| Formula | Symmetry | Theory | Volume [Å³ per atom] | measured |
|---|---|---|---|---|
| AgLiC2 | P-6m2 | r2SCAN+D4 | 16 | - |
| NaF | Cmme | r2SCAN+rVV10 | 14 | NaF (Fm-3m): volume 12.49 Å³/atom (341 K, diffraction) |
| SnMgN2 | R-3m | HSE | 11 | - |
| Pb3Cs2Te3Cl2 | I4/mmm | r2SCAN+rVV10 | 36 | - |